Simulation summary

Cu2ZnSnS4 [Ama2]
functional: PET-OMat-S (machine-learned potential)
formation energy per atom: -0.39 eV per atom
measured: Cu2ZnSnS4 (I-4): formation enthalpy = -467.6 kJ/mol

Ba2NiPtSe6 [P-3m1]
functional: WC
remark: doubtful: it includes the strain energy of another functional's geometry
formation energy per atom: -0.91 eV per atom